Computed values

According to HISS, SrRu2Ga5 [Immm] (+3% shear strain between [010] and [100]) has a D(E) averaged from about 0.2 eV below to about 0.2 eV above EF of 0.395 states/eV per atom, a total energy per atom referenced to zero strain of 2.572 meV/atom and a shear stress of 1.466 GPa.

At the PET-OMat-S (machine-learned potential) level, Sc4Ir3 [R-3m] shows a volume per atom of 18.9 Å³ per atom.

At the rev-vdW-DF2 level, V2CrS4Se2 [P3m1] (+1.5% biaxial strain in the (0001) plane) shows a unit-cell parameter a of 3.217 Å, a c-axis lattice parameter of 18.55 Å, a ρ_calc of 4.396 g/cm^3, an average nearest-neighbor distance of 2.386 Å, a shortest center-to-vertex distance in the Se coordination polyhedron of 2.427 Å and a distance from Se to its farthest first-shell neighbor of 2.429 Å.

At the r2SCAN meta-GGA level, monoclinic CaGe2O5 (+1.2% biaxial strain in the (100) plane) shows a volume per atom of 11.7 Å³ per atom. In experiments on unstrained CaGe2O5 (P1), the volume is 11.28 Å³/atom (diffraction).